Formula, Space group, System, Theory, Remark, Result, experiment
delafossite CuAlO₂, "R-3m, No. 166", +0.8% biaxial strain parallel to (0001), PBEsol, -, calculated VBM–CBM gap 1.94 eV, -
PbZrO2Se, P4/mmm, at 10 GPa, PW91, -, "calculated direct gap E_g,dir 0.985 eV", -
tetragonal Li1 Mn1 O4 P1, "P-42c, No. 112", -, r²SCAN0, -, magnetization M 0.71 μB/atom, -
La2BiAlO6, P4/mmm, -, LAK, doubtful: it includes the strain energy of another functional's geometry, formation enthalpy -2.59 eV per atom, -
trigonal As1 Bi1 Ge2 Te5, "P3m1, No. 156", "P3m1 chemical order, 30% hetero-pairs", rev-vdW-DF2, -, formation enthalpy -0.10 eV per atom, -
monoclinic Au4 O3 S3, "C2, No. 5", +3% biaxial strain parallel to (001), LDA, -, cell volume per atom 16.8 Å3/atom, -
Ga2TeSe, P3m1, -1.6% uniaxial strain along [11-20], PBE+D3(BJ), -, "calculated direct gap E_g,dir 0.274 eV", "GaTe0.5Se0.5 (alloy, monoclinic, C2/m): band gap = 1.8 eV (nanostructure, photoluminescence)"
rhombohedral O4 Sb2 Sn1, "R-3m, No. 166", -, r²SCAN+D3(BJ), -, electronic DOS g(E_F) 0.161 states/eV per atom, -
zinc-blende ZnS, F-43m, -1% biaxial strain in the (111) plane, WC, -, cell volume per atom 19.5 Å3/atom, unstrained ZnS (F-43m): volume = 19.84 Å³/atom (diffraction)
tetragonal Ba1 Ca1 Hf2 O6, "P4/mmm, No. 123", -, r2SCAN, -, cell volume per atom 14.1 Å3/atom, -
PbSi4C5, R3m, -2.4% biaxial strain in the (0001) plane, PET-OMat-S (machine-learned potential), -, "energy relative to the unstrained structure 18.78 meV/atom; average in-plane normal stress (+ tensile, − compressive) -11.10 GPa", -
rhombohedral S3 Sb2, "R-3m, No. 166", -, PBE+D3(BJ), -, density ρ 4.767 g/cm³; mean NN distance 2.706 angstrom; a-axis lattice constant 3.880 angstrom; cell parameter along the c axis 27.23 angstrom; average S-site bond length (first coordination sphere) 2.768 angstrom, "S3 Sb2 (black, Pnma): density = 4.6 g/cm³ (298 K)"
orthorhombic ordered Sn₀.₄Si₀.₁Ge₀.₅, "Imm2, No. 44", "ε_[010] = +1.5%, uniaxial", MACE-MPA-0 (machine-learned potential), -, energy relative to the unstrained structure 1.078 meV/atom; applied uniaxial stress (σ > 0 for tension) 0.829 GPa, -
rhombohedral Mg1 N2 Si1, "R3m, No. 160", +1.5% biaxial strain parallel to (0001), SevenNet-0 (machine-learned potential), -, cell volume per atom 11.4 Å3/atom, -
rhombohedral C1 Nb1 Si1 Ta1, "R3m, No. 160", -, PBE, -, a-axis lattice constant 3.160 angstrom; cell parameter along the c axis 19.70 angstrom; density ρ 9.175 g/cm³; mean NN distance 2.326 angstrom, -
cubic Cs2 I6 In1 K1, "Fm-3m, No. 225", "+2.4% (001) biaxial strain, out-of-plane dimension fixed", r2SCAN, -, mean NN distance 3.283 angstrom; d_min(K–first shell) 3.344 angstrom; maximum distance from K to its first-shell neighbors 3.445 angstrom, -